Computed values

| Crystal | Symmetry | System | Functional | Remark | Result | measured |
|---|---|---|---|---|---|---|
| cubic BaTiO3 | Pm-3m | -2.4% uniaxial strain along [110] | rigid-ion Morse (force field) | - | volume 12.7 Å³/atom | unstrained BaTiO3 (Pm-3m): volume = 12.87 Å³/atom (diffraction) |
| rhombohedral ZnCuNI | #160 | - | SCAN | doubtful: it includes the strain energy of another functional's geometry | formation energy 0.40 eV/atom | - |
| orthorhombic NiPtFeMn | #47 | -3% uniaxial strain along [100] | LDA | - | net magnetic moment 1.75 μB/atom | - |
| As₂Te₃ | - | 2D form | PBE+D3(BJ) | - | electron affinity 4.20 eV | - |